DFT results

Within SevenNet-0 (machine-learned potential), GaScO3 [R32, #155] is found to have a single-crystal elastic constant C44 of 70.80 GPa, a ν (Hill average) of 0.323, an isotropic aggregate VP of 7.710 km/s, a polycrystalline transverse sound velocity of 3.944 km/s and a Debye temperature (elastic) of 591.5 K.
Within GGA-PBEsol, zincblende GaN is found to have a single-crystal elastic constant C44 of 153.8 GPa, a ν (Hill average) of 0.261, a Vickers hardness (empirical model) of 16.14 GPa, an isotropic aggregate VP of 7.355 km/s, a polycrystalline transverse sound velocity of 4.181 km/s and a Debye temperature (elastic) of 615.4 K. Measurements on it find a Knoop hardness of 1830 kgf/mm², or 17.95 GPa (zincblende). Measurements on GaN (F-43m) find a C44 of 157.7 GPa (film, 515 nm, 295 K, surface Brillouin scattering). Measurements on GaN (P63mc) find a transverse speed of sound of 4.44 km/s (from the single-crystal elastic constants) and a Debye temperature of 600 K (298 K). Measurements on GaN (wurtzite, P63mc) find a Poisson's ratio of 0.23 and a longitudinal speed of sound of 8 km/s.
Within MACE-MPA-0 (machine-learned potential), hcp Mg is found to have a single-crystal elastic constant C44 of 18.24 GPa, a ν (Hill average) of 0.289, an isotropic aggregate VP of 5.979 km/s, a polycrystalline transverse sound velocity of 3.256 km/s and a Debye temperature (elastic) of 381.6 K. Experimentally, Mg (P63/mmc) has a C44 of 16.4 GPa (hcp, single crystal, 300 K), a Poisson's ratio of 0.29 (hcp, polycrystal), a longitudinal speed of sound of 5.74 km/s, a transverse speed of sound of 3163 m/s (293 K) and a Debye temperature of 403 K (calorimetric, limit T to 0 K).
Within MACE-MPA-0 (machine-learned potential), Cu2ScGaO4 [P-3m1, #164] is found to have a single-crystal elastic constant C44 of 25.57 GPa.